Stillinger-Weber (force field) run on Zn5STe4 (R3m) finished: lowest zone-centre optic mode frequency (negative when imaginary) = 36.86 cm^-1
GGA-PBE run on Eu3FeO (Pm-3m), -3% biaxial strain in the (110) plane finished: volume = 23.3 A^3/atom
MACE-MPA-0 (machine-learned potential) run on rocksalt yttrium monoantimonide (Fm-3m), same cell size and shape as YBi finished: incompressibility = 46 GPa [expt.: YSb (Fm-3m): bulk modulus = 58 GPa (synchrotron powder X-ray diffraction under pressure)]
r²SCAN run on Cs2CdSnBr2Cl4 (I4/mmm) finished: computed band-gap energy = 1.86 eV
r²SCAN run on SiS2 (silicon(IV) sulfide) (Pa-3) finished: volume = 15.6 A^3/atom [expt.: SiS2 (I-42d): volume = 21.34 Å³/atom (diffraction)]
GGA-PBE run on Sr2ZrSnO6 (Fm-3m), same cell size and shape as Ba2ZrSnO6 finished: computed smallest valence-to-conduction band gap at the same k-point = 3.261 eV
LDA run on Pb2CrN2 (I4/mmm) finished: electronic density of states near the Fermi level (within about 0.2 eV) = 0.854 states/eV per atom, largest atomic spin magnetic moment = 0.000 μ_B
PBE+D3(BJ) run on TiMoS2Se2 (Pm) finished: volume = 18.6 A^3/atom
r²SCAN run on CoNi3 (P63/mmc) finished: volume = 10.6 A^3/atom
PET-OMAD-S (machine-learned potential) run on NbTi3C2Si2 (Pmm2), +1% (010) biaxial strain finished: volume = 13.7 A^3/atom
PET-OMat-S (machine-learned potential) run on Al4PAs3 (Pmm2) finished: ΔH_f = -0.51 eV/atom
r²SCAN run on SnSiO4 (Cmmm) finished: effective mass of electrons = 0.30 m₀
GW (G0W0 from PBE) run on BN (boron nitride) (P-6m2) finished: computed band-gap energy = 5.97 eV [expt.: optical gap = 6.04 eV (deep-UV cryogenic micro-photoluminescence of the exciton)]
rev-vdW-DF2 run on AlIn2N3 (C2/m) finished: volume = 17.0 A^3/atom
GGA-PBE run on calcium acetylide-II (C2/c) finished: computed band-gap energy = 2.03 eV
B3LYP run on GaZnInO4 (R3m), on the lattice of GaCdInO4 finished: computed band-gap energy = 2.78 eV [expt.: unstrained GaZnInO4 (R-3m): band gap = 3.5 eV (single crystal)]
LDA run on MnZnO3 (R32) finished: largest atomic spin magnetic moment = 2.478 μ_B
GGA-PBEsol run on YSc3O6 (R3), +0.8% strain applied along the [0001] axis finished: average lateral strain = -0.124 %
MACE-MPA-0 (machine-learned potential) run on KLaCr2O6 (P4/mmm) finished: C44 = 76.20 GPa
PBE+U run on CsCo2F7 (Cmmm) finished: ΔH_f = -2.36 eV/atom
PBE+D3(BJ) run on TiHfS2Se2 (P2/m) finished: mean bond length between the Hf site and its 6 nearest neighbours = 2.599 Å
PET-OMat-S (machine-learned potential) run on YSc2Ga2N5 (R3m) finished: volume = 11.4 A^3/atom
GGA-PBEsol run on ZrSi3O8 (P-4m2), +3% (001) biaxial strain finished: mean biaxial stress (tension positive) = 2.813 GPa
r²SCAN run on Ta2WGeSi4 (Pmm2) finished: volume = 15.5 A^3/atom